Task: estimate the DFT (PBEsol) result for a neutral missing P atom (VP) (3-fold site) in Au2P3 (space group C2/m) (30-atom host supercell).
Answer: mean outward shift of the defect site's first shell of neighbours -0.207 Å and largest shift of a host atom 0.217 Å

Q: What does HSE06@PBE give for In4Ga2Se5S (space group Cm)?
A: The calculated band gap is 1.13 eV.

Task: estimate the r2SCAN meta-GGA result for the (001) surface of TiB (space group Pnma) (9.1 Å film).
Answer: work function 3.72 eV

Q: What does DFT (PBEsol) give for a (11-20) film of Na2HCl (about 7 Å thick ({110} on the underlying cubic axes))?
A: The ionization energy is 4.78 eV.

Task: estimate the PBE+D3 result for a neutral missing C atom (VC) (site 1 of 8) in SiC4 (space group R3m) (40-atom host supercell).
Answer: calculated gap between filled and empty levels 0.000 eV

Q: What does DFT-LDA give for Ni substituting for Si in 3R-CaSi2 (space group R-3m) (under -1.2% of biaxial strain in the (0001) plane, 1 in 32) (remark: doubtful: it includes the strain energy of another functional's geometry)?
A: The substitution energy is 1.33 eV.

Q: What does DFT (PBEsol) give for a film, in (100) orientation, of SnSb (tin antimonide) (~15 Å thick, outermost Sn replaced by Ge)?
A: The mean distance to the nearest neighbour is 2.932 Å, the height between the outermost atoms is 11.98 Å and the distance from a replaced site to the nearest atom of the rest of the film is 2.825 Å.

Task: estimate the DFT (PBE) result for hcp ruthenium metal.
Answer: volume 13.8 Å³ per atom
Experimentally, it has a volume of 13.57 Å³/atom (diffraction).

Q: What does DFT-LDA give for a Ga-on-Pt substitution (GaPt) (next to 3 Se and 3 Te) in a sheet of Pt2SSe2Te (substitution level 1/8) (remark: doubtful: it includes the strain energy of another functional's geometry)?
A: The substitution energy is -0.33 eV.

Task: estimate the r2SCAN meta-GGA result for a Hf-on-Zr substitution (HfZr) in ZrTiC2 (space group R-3m) (substitution level 1/7).
Answer: density of states within about 0.4 eV of the Fermi level 0.144 states/eV per atom

Q: What does LDA (VWN) give for the (100) facet of W3Mo2Si10 (space group C2/m) (film thickness 8.3 Å)?
A: The density of states within about 0.2 eV of the Fermi level is 0.461 states/eV per atom.

Q: What does PET-OMat-S (machine-learned potential) give for GaAlNP (space group Pmn21)?
A: The bulk modulus is 104 GPa.